MgPt2Si2 (P21/m) by r2SCAN -> bulk modulus K 104 GPa
GaY3Te2 (C2/m) by r2SCAN -> bulk modulus K 58 GPa
Nb3P2 (P4/m) by r2SCAN -> bulk modulus K 198 GPa
scheelite-type hafnium germanate by r2SCAN+rVV10 -> bulk modulus K 244 GPa [lab value: bulk modulus = 242 GPa (high-pressure angle-dispersive powder X-ray diffraction)]
BiAgCa (P6_3mc) by r2SCAN+rVV10 -> bulk modulus K 53 GPa
BaLi2SiTe4 (I-42m) by r2SCAN+rVV10 -> bulk modulus K 30 GPa
PdSrLi3 (I4mm) by r2SCAN -> bulk modulus K 21 GPa
Mn3Ca3N5 (P-1) by r2SCAN -> bulk modulus K 103 GPa
Ti8N5 (P-4m2) by r2SCAN -> bulk modulus K 220 GPa
ZrKS2 (R-3m) by r2SCAN+rVV10 -> bulk modulus K 64 GPa
TbCrSe3 (Pnma) by r2SCAN+rVV10 -> bulk modulus K 85 GPa
ditungsten trinitride (Cm) by r2SCAN -> bulk modulus K 287 GPa